## L12-ordered Au$_{3}$Cu
WC results
atomic volume: 16.1 Å3/atom
lab value: volume = 15.58 Å³/atom (diffraction)

## Cs$_{3}$Rb$_{3}$Zn$_{2}$HgTe$_{3}$ [Imm2, orthorhombic]
PET-OMat-S (machine-learned potential) results
E$_{form}$: -0.63 eV per atom

## InSn [P-1, triclinic]
GGA-PBEsol results
density of states within about 0.2 eV of the Fermi energy: 0.492 states/eV per atom
average v$_{F}$: 12.57 10⁵ m/s
directionally averaged bare plasma frequency: 9.956 eV
direction-averaged ρλ: 7.145 10⁻¹⁶ Ω m²

## TiSi$_{4}$C$_{5}$ [I-4, tetragonal]
GGA-PBEsol results
remark: without LO-TO splitting
highest-frequency Γ mode without LO–TO splitting: 808 cm^-1

## fluorite-type PtAl2 [Fm-3m], -1.2% uniaxial strain along [111]
TPSS results
density of states within about 0.2 eV of the Fermi energy: 0.391 states/eV per atom
average v$_{F}$: 10.00 10⁵ m/s
strain-induced change in total energy: 0.944 meV per atom
σ (uniaxial, tension positive): -1.386 GPa

## IrPdMg$_{2}$ [Fm-3m, cubic]
RPA@r2SCAN results
E$_{form}$: -0.51 eV per atom

## RuCu3 [Pmmm]
r²SCAN results
atomic volume: 12.1 Å3/atom

## La$_{2}$Au [P-3m1, trigonal]
PET-OMat-S (machine-learned potential) results
G$_{VRH}$: 10.79 GPa
isotropic Young's modulus in the Voigt–Reuss–Hill (VRH) scheme: 29.26 GPa
C$_{11}$: 45.44 GPa
C$_{12}$: 18.70 GPa
C$_{13}$: 29.26 GPa
C$_{33}$: 75.78 GPa

## wurtzite InSb [P63mc], +1.5% uniaxial strain along [0001]
LDA results
remark: without LO-TO splitting
highest-frequency Γ mode without LO–TO splitting: 180 cm^-1
lab value: unstrained InSb (zincblende, F-43m): highest zone-centre phonon = 179.6 cm⁻¹ (300 K, polarized micro-Raman)

## PbSi$_{5}$ [Imm2, orthorhombic]
SCAN+rVV10 results
atomic volume: 22.4 Å3/atom

## ZnAlAsSe [R3m, rhombohedral]
r2SCAN-L results
m$_{e}$*: 0.14 m_0

## Cd$_{2}$Zn$_{2}$STe$_{3}$ [P3m1, trigonal]
GGA-PBEsol results
E$_{form}$: -0.38 eV per atom